DFT results

## Na₄CuPdF₈ (P1̄, No. 2), +1.2% equibiaxial strain in (001)
HSE06 results
magnetization M: 0.07 μ_B/atom

## PtCo₂Si₃ (P4/mmm, No. 123)
r2SCAN results
magnetization M: 0.27 μ_B/atom

## CoNi7Al8 (Pmmm), +0.5% biaxial strain in the (001) plane
PBEsol results
magnetization M: 0.03 μ_B/atom

## La₄MnOS₆ (P6₃mc, No. 186)
HSEsol results
remark: not the ground state
magnetization M: 0.42 μ_B/atom

## CrTe2, sheet, +1.6% uniaxial strain along a shortest lattice vector, other dimensions held
LDA results
magnetization M: 0.79 μ_B/atom

## ZnNiCd₂F₈ (Immm, No. 71)
PBEsol results
magnetization M: 0.17 μ_B/atom

## Cd₂MnS₂Se (P3m1, No. 156), lattice parameters set to Cd₂ZnS₂Se values
LDA results
magnetization M: 0.83 μ_B/atom

## MnPtGe (P6₃/mmc, No. 194)
AM05 results
magnetization M: 1.21 μ_B/atom
experiment: MnPtGe (P-62c): saturation moment per atom = 1.1 μB (powder, 1.8 K, SQUID magnetometry)

## Co₃PdMn₂ (P3m1, No. 156), [0001], [112̄0] shear strain component = +4.5%
r2SCAN results
magnetization M: 1.59 μ_B/atom

## Mn₂FeO₃ (P2/m, No. 10), -2.25% equibiaxial strain in (001)
PBE results
magnetization M: 2.17 μ_B/atom

## VNb₂TaO₈ (P2/m, No. 10)
PBE+U results
magnetization M: 0.21 μ_B/atom

## CdCu₃O₄ (P3m1, No. 156)
revPBE results
magnetization M: 0.17 μ_B/atom

## ordered CoS₀.₅Se₀.₅ (P4mm, No. 99), lattice parameters set to Fe₂SSe values
PBE+D3(BJ) results
magnetization M: 0.14 μ_B/atom

## WCrTe4 (P-6m2), +2.4% biaxial strain in the (0001) plane
optB88-vdW results
magnetization M: 0.35 μ_B/atom

## Ca7MnIr2O12 (R32)
r2SCAN results
magnetization M: 0.26 μ_B/atom

## CoNiF₄ (Cmmm, No. 65), biaxially strained by +3.6% in the (001) plane, cell otherwise fixed
PBEsol results
magnetization M: 0.17 μ_B/atom

## Mn₃Ru₃In₂C₂ (P4mm, No. 99), [001], [110] shear strain component = +1.2%
PBEsol results
magnetization M: 0.70 μ_B/atom

## PdMn (Pm3̄m, No. 221), lattice parameters set to NiMn values
revPBE results
magnetization M: 2.11 μ_B/atom

## NaV₂O₄ (Fd3̄m, No. 227)
PBEsol results
magnetization M: 0.42 μ_B/atom

## MgFeCr₄O₈ (Imm2, No. 44), [100] axis strained uniaxially by +0.75%
PBEsol results
magnetization M: 0.29 μ_B/atom

## KNiTiF₇ (Cmcm, No. 63)
PBE+U results
magnetization M: 0.20 μ_B/atom

## VSn₃S₆Se₂ (P2/m, No. 10), +1.6% equibiaxial strain in (001)
LDA results
magnetization M: 0.06 μ_B/atom

## T′-phase praseodymium cuprate, pressurized to 10 GPa
LAK results
magnetization M: 0.50 μ_B/atom

## Sr₂HfRuO₆ (I4/m, No. 87), biaxially strained by +2% in the (001) plane, cell otherwise fixed
PBE results
magnetization M: 0.20 μ_B/atom